* SnTe (space group Pnma), +1.6% biaxial strain in the (100) plane: HSE06 hybrid DFT calculated bandgap energy 0.83 eV [experimental value: unstrained SnTe (Fm-3m): band gap = 0.2 eV]